Simulation summary

[DFT (LDA)] CsCl-type FeCo: net magnetization = 2.21 Bohr magnetons per atom; vs lab value: saturation moment per atom 2.5 μB (ordered CsCl type, 298 K, atomically ordered, approximate value)
[DFT-PBEsol] CuSiSb2 (space group P4/mmm, tetragonal): cell length a = 3.266 Å, lattice parameter c = 7.304 Å, calculated density = 7.142 g cm⁻³, average distance from each atom to its closest neighbor = 2.915 Å
[vdW-DF-C09] Sr2PbSnO6 (space group P4/mmm) (remark: doubtful: it includes the strain energy of another functional's geometry): heat of formation = -2.07 eV atom⁻¹
[DFT-PBEsol] Pt3Ni4 (space group C2/m, monoclinic), in the ferromagnetic phase: density of states N(E) averaged over approximately EF ± 0.4 eV = 1.483 states/eV per atom, spin polarization near the Fermi level = -56.02 %, largest local spin magnetic moment μ_spin = 0.812 Bohr magnetons
[DFT-PBEsol] HfZr2CrN4 (space group C2/m, monoclinic), lattice parameters set to HfZr2TiN4 values: net magnetization = 0.14 Bohr magnetons per atom
[DFT-PBEsol] L10 FeNi (space group P4/mmm, tetragonal), +2% biaxial strain parallel to (001), zero out-of-plane strain (remark: without LO-TO splitting): highest-frequency Γ mode without LO–TO splitting = 281 cm-1
[DFT-PBE] InScN2 (space group P3m1), on the lattice of InGaN2: average distance from each atom to its closest neighbor = 2.072 Å, mean Sc-site bond distance (CN = 4) = 2.054 Å
[DFT-PBEsol] TiCl2 (space group P-3m1, trigonal): density of states N(E) averaged over approximately EF ± 0.2 eV = 0.763 states/eV per atom, average electron speed at the Fermi level = 2.805 10⁵ m/s, spin polarization near the Fermi level = 11.82 %, largest local spin magnetic moment μ_spin = 0.209 Bohr magnetons
[DFT (LDA)] MgSnN2 (space group R3m, rhombohedral): volume = 13.7 Å³ per atom
[PBE+D3(BJ)] Sr2OS (space group R-3m): calculated E_gap = 2.38 eV
[PBEsol+D3(BJ)-ATM] ZrTiO4 (space group I-4m2, tetragonal), -1% (001) biaxial strain (remark: without LO-TO splitting): highest-frequency Γ mode without LO–TO splitting = 687 cm-1; vs lab value: unstrained ZrTiO4 (zirconium titanate, Zr/Ti disordered, Pbcn): highest zone-centre phonon 790 cm⁻¹ (powder, Raman spectroscopy)
[DFT-PBEsol] KIn2Ga (space group F-43m, cubic): vL (polycrystal) = 2.473 km s⁻¹, shear sound speed (polycrystalline) = 0.674 km s⁻¹, Debye temperature from elastic constants = 77.57 K
[PET-OMat-S+D3(BJ) (machine-learned potential)] Ga3P2As (space group Imm2): polycrystalline shear modulus in the Voigt-Reuss-Hill approximation = 46.37 GPa, isotropic Young's modulus in the Voigt–Reuss–Hill (VRH) scheme = 115.5 GPa, Poisson's ratio (Voigt–Reuss–Hill average) = 0.246, Vickers hardness (empirical model) = 7.002 GPa, vL (polycrystal) = 5.499 km s⁻¹, shear sound speed (polycrystalline) = 3.192 km s⁻¹
[MACE-MPA-0 (machine-learned potential)] MnFe2Co4Ni5 (space group Pmm2): volume = 11.3 Å³ per atom
[DFT (LDA)] Sc2In2GaN5 (space group R3m, rhombohedral), +1.5% (0001) biaxial strain: relative change in the (0001) interplanar spacing = -0.837 %
[DFT-r2SCAN] TiSi4C5 (space group R3m, rhombohedral): hole eff. mass (directional harmonic avg.) = 0.692 m₀